With r2SCAN+rVV10 shifted to the HSE06 gap, we obtain for Au2Se3O10 (Cmc21, no. 36) a refractive index at long wavelengths of 2.07, an electronic permittivity of 4.27, a refractive index at 589 nm of 2.14, a birefringence at long wavelengths of 0.219, a birefringence at 589 nm of 0.267 and a Abbe number of 17.
Calculations on NaCsPH (P3m1, no. 156) with r2SCAN+rVV10 shifted to the HSE06 gap yield a refractive index at long wavelengths of 2.08, an electronic permittivity of 4.35, a refractive index at 589 nm of 2.36, a birefringence at long wavelengths of 0.055, a birefringence at 589 nm of 0.229 and an onset of direct absorption at 1 per μm of 2.16 eV.
With r2SCAN+U shifted to the HSE06 gap, we obtain for URb2IBr5 (Cm, no. 8) a refractive index at long wavelengths of 1.77, an electronic permittivity of 3.14, a refractive index at 589 nm of 1.82, a birefringence at long wavelengths of 0.024, a birefringence at 589 nm of 0.032 and a Abbe number of 23.
Calculations on Co2Sr2O5 (Cm, no. 8) with r2SCAN+U shifted to the HSE06 gap yield a refractive index at long wavelengths of 2.07, an electronic permittivity of 4.29, a refractive index at 589 nm of 2.16, a birefringence at long wavelengths of 0.119, a birefringence at 589 nm of 0.149 and a Abbe number of 14.
With r2SCAN+rVV10 shifted to the HSE06 gap, we obtain for antimony telluride iodide (C2/m, no. 12) a refractive index at long wavelengths of 3.42, an electronic permittivity of 11.7, a refractive index at 589 nm of 4.48, a birefringence at long wavelengths of 0.598, a birefringence at 589 nm of 1.545 and an onset of direct absorption at 1 per μm of 1.67 eV.
With r2SCAN+rVV10 shifted to the HSE06 gap, we obtain for AlNaPo2 (I4/mcm, no. 140) a refractive index at long wavelengths of 2.95, an electronic permittivity of 8.71, a refractive index at 589 nm of 3.51, a birefringence at long wavelengths of 0.276, a birefringence at 589 nm of 0.288 and an onset of direct absorption at 1 per μm of 1.96 eV.
Calculations on CaTlRbCl4 (I4mm, no. 107) with r2SCAN shifted to the HSE06 gap + SOC yield a refractive index at long wavelengths of 1.73, an electronic permittivity of 2.98, a refractive index at 589 nm of 1.76, a birefringence at long wavelengths of 0.037, a birefringence at 589 nm of 0.040 and a Abbe number of 29.
Calculations on CoCl2·6H2O (C2/m, no. 12) with r2SCAN+U+rVV10 shifted to the HSE06 gap yield a refractive index at long wavelengths of 1.58, an electronic permittivity of 2.50, a refractive index at 589 nm of 1.60, a birefringence at long wavelengths of 0.064, a birefringence at 589 nm of 0.067 and a Abbe number of 58. As measured, it has a refractive index of 1.576 (albrittonite, at 589 nm, greatest principal value).
With r2SCAN+rVV10 shifted to the HSE06 gap, we obtain for ScInO2Cl2 (Pmm2) a refractive index at long wavelengths of 1.86, an electronic permittivity of 3.46, a refractive index at 589 nm of 1.89, a birefringence at long wavelengths of 0.087, a birefringence at 589 nm of 0.093 and a Abbe number of 35.
With r2SCAN+U shifted to the HSE06 gap, we obtain for Ti4BCl6 (P-421m, no. 113) a refractive index at long wavelengths of 2.86, an electronic permittivity of 8.16, a refractive index at 589 nm of 2.41, a birefringence at long wavelengths of 0.343, a birefringence at 589 nm of 0.464 and an onset of direct absorption at 1 per μm of 0.74 eV.
With r2SCAN+U shifted to the HSE06 gap, we obtain for TiF3 (C2/c) a refractive index at long wavelengths of 1.56, an electronic permittivity of 2.44, a refractive index at 589 nm of 1.61, a birefringence at long wavelengths of 0.027, a birefringence at 589 nm of 0.039 and an onset of direct absorption at 1 per μm of 3.02 eV.
With r2SCAN+rVV10 shifted to the HSE06 gap, we obtain for C3H5N5O3Zn (Cc, no. 9) a refractive index at long wavelengths of 1.69, an electronic permittivity of 2.86, a refractive index at 589 nm of 1.71, a birefringence at long wavelengths of 0.238, a birefringence at 589 nm of 0.254 and a Abbe number of 44.
Calculations on C10H20N6NiO8S2 (P-1, no. 2) with r2SCAN+rVV10 shifted to the HSE06 gap yield a refractive index at long wavelengths of 1.71, an electronic permittivity of 2.91, a refractive index at 589 nm of 1.73, a birefringence at long wavelengths of 0.286, a birefringence at 589 nm of 0.310 and a Abbe number of 40.
With r2SCAN shifted to the HSE06 gap, we obtain for Zn2K4Cs2O5 (C2/m, no. 12) a refractive index at long wavelengths of 1.76, an electronic permittivity of 3.11, a refractive index at 589 nm of 1.81, a birefringence at long wavelengths of 0.054, a birefringence at 589 nm of 0.073 and a Abbe number of 19.
Calculations on WLu2Ba3O9 (P-3m1, no. 164) with r2SCAN shifted to the HSE06 gap yield a refractive index at long wavelengths of 2.05, an electronic permittivity of 4.22, a refractive index at 589 nm of 2.10, a birefringence at long wavelengths of 0.003, a birefringence at 589 nm of 0.004 and a Abbe number of 29.
Calculations on CsNiBr3 (P63/mmc) with r2SCAN+U+rVV10 shifted to the HSE06 gap yield a refractive index at long wavelengths of 1.89, an electronic permittivity of 3.57, a refractive index at 589 nm of 1.94, a birefringence at long wavelengths of 0.028, a birefringence at 589 nm of 0.032 and a Abbe number of 24.
Calculations on Pb2Li3NaO6 (C2/m, no. 12) with r2SCAN shifted to the HSE06 gap yield a refractive index at long wavelengths of 2.02, an electronic permittivity of 4.10, a refractive index at 589 nm of 2.11, a birefringence at long wavelengths of 0.055, a birefringence at 589 nm of 0.057 and a Abbe number of 16.
With r2SCAN+rVV10 shifted to the HSE06 gap, we obtain for In2Ba3Sb4 (Pnnm, no. 58) a refractive index at long wavelengths of 3.48, an electronic permittivity of 12.1, a refractive index at 589 nm of 4.07, a birefringence at long wavelengths of 0.285, a birefringence at 589 nm of 0.410 and an onset of direct absorption at 1 per μm of 0.62 eV.
With r2SCAN+rVV10 shifted to the HSE06 gap, we obtain for PdPbLi2Cl8 (P-1, no. 2) a refractive index at long wavelengths of 2.23, an electronic permittivity of 4.97, a refractive index at 589 nm of 2.65, a birefringence at long wavelengths of 0.098, a birefringence at 589 nm of 0.405 and an onset of direct absorption at 1 per μm of 1.73 eV.
Calculations on Ag2CdC2O6 (R-3, no. 148) with r2SCAN shifted to the HSE06 gap yield a refractive index at long wavelengths of 1.82, an electronic permittivity of 3.32, a refractive index at 589 nm of 1.85, a birefringence at long wavelengths of 0.188, a birefringence at 589 nm of 0.203 and a Abbe number of 39.
With r2SCAN+U shifted to the HSE06 gap, we obtain for monoclinic trirutile Ta2CrO6 a refractive index at long wavelengths of 2.60, an electronic permittivity of 6.76, a refractive index at 589 nm of 1.48, a birefringence at long wavelengths of 0.223, a birefringence at 589 nm of 1.669 and an onset of direct absorption at 1 per μm of 1.59 eV.
With r2SCAN+rVV10 shifted to the HSE06 gap, we obtain for GeSCl (Cm, no. 8) a refractive index at long wavelengths of 2.18, an electronic permittivity of 4.75, a refractive index at 589 nm of 2.30, a birefringence at long wavelengths of 0.173, a birefringence at 589 nm of 0.222 and an onset of direct absorption at 1 per μm of 2.68 eV.
Calculations on vanadium(IV) oxide (P-1, no. 2) with r2SCAN+U shifted to the HSE06 gap yield a refractive index at long wavelengths of 2.33, an electronic permittivity of 5.42, a refractive index at 589 nm of 2.52, a birefringence at long wavelengths of 0.216, a birefringence at 589 nm of 0.262 and an onset of direct absorption at 1 per μm of 2.49 eV. In experiments on VO2 (P21/c), the refractive index is 2.59 and the electronic permittivity is 12 (295 K, infrared micro-transmission).
With r2SCAN+rVV10 shifted to the HSE06 gap, we obtain for KNaSe (Pnma) a refractive index at long wavelengths of 1.94, an electronic permittivity of 3.78, a refractive index at 589 nm of 2.04, a birefringence at long wavelengths of 0.020, a birefringence at 589 nm of 0.027 and a Abbe number of 13.
Calculations on AlRuF6 (R-3) with r2SCAN shifted to the HSE06 gap yield a refractive index at long wavelengths of 1.57, an electronic permittivity of 2.47, a refractive index at 589 nm of 1.59, a birefringence at long wavelengths of 0.001, a birefringence at 589 nm of 0.004 and a Abbe number of 36.
Calculations on W3Bi17O34 (P1, no. 1) with r2SCAN+U shifted to the HSE06 gap yield a refractive index at long wavelengths of 2.43, an electronic permittivity of 5.89, a refractive index at 589 nm of 2.56, a birefringence at long wavelengths of 0.050, a birefringence at 589 nm of 0.092 and an onset of direct absorption at 1 per μm of 1.80 eV.
Calculations on MoNpScO6 (P42nm, no. 102) with r2SCAN shifted to the HSE06 gap yield a refractive index at long wavelengths of 2.55, an electronic permittivity of 6.49, a refractive index at 589 nm of 3.38, a birefringence at long wavelengths of 0.078, a birefringence at 589 nm of 0.139 and an onset of direct absorption at 1 per μm of 1.95 eV.
Calculations on (H3O)2SO4·6H2O (Cc, no. 9) with r2SCAN+rVV10 shifted to the HSE06 gap yield a refractive index at long wavelengths of 1.43, an electronic permittivity of 2.05, a refractive index at 589 nm of 1.44, a birefringence at long wavelengths of 0.022, a birefringence at 589 nm of 0.022 and a Abbe number of 88.
Calculations on AgLaSrTeSe2 (Cmcm, no. 63) with r2SCAN+rVV10 shifted to the HSE06 gap yield a refractive index at long wavelengths of 2.59, an electronic permittivity of 6.71, a refractive index at 589 nm of 2.85, a birefringence at long wavelengths of 0.041, a birefringence at 589 nm of 0.068 and an onset of direct absorption at 1 per μm of 2.59 eV.
Calculations on C6H12ClNO3 (P21, no. 4) with r2SCAN+rVV10 shifted to the HSE06 gap yield a refractive index at long wavelengths of 1.61, an electronic permittivity of 2.61, a refractive index at 589 nm of 1.63, a birefringence at long wavelengths of 0.076, a birefringence at 589 nm of 0.080 and a Abbe number of 62.
Calculations on IrRbSbO6 (P312, no. 149) with r2SCAN shifted to the HSE06 gap yield a refractive index at long wavelengths of 2.17, an electronic permittivity of 4.71, a refractive index at 589 nm of 2.57, a birefringence at long wavelengths of 0.392, a birefringence at 589 nm of 1.016 and an onset of direct absorption at 1 per μm of 1.82 eV.
Calculations on InGeF3 (Cm, no. 8) with r2SCAN+rVV10 shifted to the HSE06 gap yield a refractive index at long wavelengths of 1.84, an electronic permittivity of 3.40, a refractive index at 589 nm of 1.91, a birefringence at long wavelengths of 0.091, a birefringence at 589 nm of 0.112 and a Abbe number of 17.